Simulation summary

Within RPA@r²SCAN, rhombohedral Co3NiNb2 (R-3m) is found to have a formation energy of -0.1 eV per atom.

Within r2SCAN meta-GGA, monoclinic W2ZrNbC4 (P2/m) is found to have a density of states within about 0.4 eV of the Fermi level of 0.337 states/eV per atom.

Within AM05, Pb2ZnTe3 (Immm) is found to have a density of states within about 0.2 eV of the Fermi level of 0.118 states/eV per atom.

Experimentally, unstrained AgInO2 (R-3m) has a volume of 14.63 Å³/atom (diffraction). delafossite silver indium oxide (-1% isotropic strain within the (11-20) plane) was studied in DFT (PBEsol), where its volume equals 15 Å³ per atom.

Within r2SCAN meta-GGA, orthorhombic Nb3CN2 (Immm) (shear strain of +4.5% between the [010] and [001] directions) is found to have a mean distance to the nearest neighbour of 2.173 Å, a shortest distance from N to its first shell of neighbours of 2.207 Å and a longest distance from N to its first shell of neighbours of 2.286 Å.

monoclinic CrNb5N6 (C2/m) was studied in SevenNet-0 (machine-learned potential) (remark: not the ground state), where its volume equals 11 Å³ per atom.

monoclinic Ta3Si4Ge2 (C2) was studied in r2SCAN meta-GGA, where its theoretical band gap equals 0.0 eV.

Within CHGNet 0.3.0 (machine-learned potential), cubic perovskite SrFeO3 (Pm-3m) (+1% biaxial strain in the (111) plane) is found to have a volume of 12 Å³ per atom.

trigonal CeLi3Sb2 (P-3m1) (shear strain of +3.6% between the [11-20] and [1-100] directions) was studied in MACE-MPA-0 (machine-learned potential), where its energy relative to the unstrained cell equals 3.062 meV/atom and its shear stress equals 1.226 GPa.

Measurements on unstrained Pt3Co (L1_2 ordered, Pm-3m) find an ordered moment of 1.64 μB (for Co, bulk, chemically ordered, polarized neutron scattering). L12-ordered Pt3Co (-0.75% axial strain in the [110] direction) was studied in BEEF-vdW, where its largest spin moment on one atom equals 2.036 μB and its uniaxial stress, positive in tension equals -1.870 GPa.

Within BEEF-vdW, hexagonal KCs5P2 (P-6m2) is found to have a density of states within about 0.2 eV of the Fermi level of 0.394 states/eV per atom.

Cu5Zn4In (P4/mmm) (+0.8% uniaxial strain along [110]) was studied in HSE06 hybrid DFT, where its theoretical band gap equals 0.0 eV.